Computed values

NiB4 (space group R-3m, #166), (0001) in-plane biaxial strain of +1%
functional: LDA
density of states within about 0.2 eV of the Fermi level: 0.177 states/eV per atom
energy relative to the unstrained cell: 1.835 meV/atom
mean in-plane stress, positive in tension: 4.259 GPa

Fe2Ni2Ga (space group R-3m, #166), in the Fe2Ni2Al lattice
functional: HSE12s
density of states within about 0.2 eV of the Fermi level: 0.376 states/eV per atom
spin polarisation near the Fermi level: -49.50 %
largest spin moment on one atom: 3.392 μB

In4SSe3Te2 (space group R3m, #160)
functional: EV93
density of states within about 0.2 eV of the Fermi level: 0.162 states/eV per atom

NbWRuC3 (space group Cm, #8)
functional: BEEF-vdW
density of states within about 0.2 eV of the Fermi level: 0.312 states/eV per atom

Cu2CrBr6 (space group R-3)
functional: HLE17
density of states within about 0.2 eV of the Fermi level: 0.867 states/eV per atom
spin polarisation near the Fermi level: -88.16 %
largest spin moment on one atom: 3.393 μB

ScGa3 (space group Fm-3m)
functional: LDA
density of states within about 0.2 eV of the Fermi level: 0.671 states/eV per atom
mean Fermi velocity: 6.632 10⁵ m/s

SrAu2Al3 (space group P6/mmm, #191)
functional: optB88-vdW
density of states within about 0.2 eV of the Fermi level: 0.335 states/eV per atom

La2Ag2O5 (space group C2/m), -4.5% biaxial strain in the (100) plane, other dimensions held
functional: optB88-vdW
density of states within about 0.2 eV of the Fermi level: 0.261 states/eV per atom

TiNbCuAl3 (space group R3m)
functional: r2SCAN
density of states within about 0.2 eV of the Fermi level: 0.549 states/eV per atom

NbW4Mo (space group C2/m, #12), uniaxial strain ∥ [010]: +3%
functional: PBEsol
density of states within about 0.2 eV of the Fermi level: 0.399 states/eV per atom
energy relative to the unstrained cell: 14.55 meV/atom
uniaxial stress, positive in tension: 9.750 GPa

L10 CoPt (space group P4/mmm), +2% uniaxial strain along [001]
functional: HSE06
density of states within about 0.2 eV of the Fermi level: 0.400 states/eV per atom
spin polarisation near the Fermi level: -44.33 %
largest spin moment on one atom: 2.348 μB
expt.: CoPt (P4/mmm): ordered moment = 1.7 μB (for Co, on a powder)

SrScPt2Zn (space group I-4m2, #119)
functional: LDA
density of states within about 0.2 eV of the Fermi level: 0.495 states/eV per atom

LaScPt2Zn (space group I-4m2, #119)
functional: PBEsol
density of states within about 0.2 eV of the Fermi level: 0.704 states/eV per atom
shear modulus (Hill average): 19.99 GPa
Young's modulus (Hill average): 56.63 GPa
elastic constant C11: 131.0 GPa
elastic constant C12: 100.9 GPa
elastic constant C13: 94.38 GPa

Ir3In (space group Pm-3m, #221), in the Pt3In lattice
functional: LDA
density of states within about 0.2 eV of the Fermi level: 1.119 states/eV per atom

In4PSb3 (space group R3m, #160), (0001) in-plane biaxial strain of -3%
functional: PBEsol
density of states within about 0.2 eV of the Fermi level: 0.051 states/eV per atom
energy relative to the unstrained cell: 17.93 meV/atom
mean in-plane stress, positive in tension: -3.085 GPa

PtGe2 (space group Pnnm)
functional: BEEF-vdW
density of states within about 0.2 eV of the Fermi level: 0.408 states/eV per atom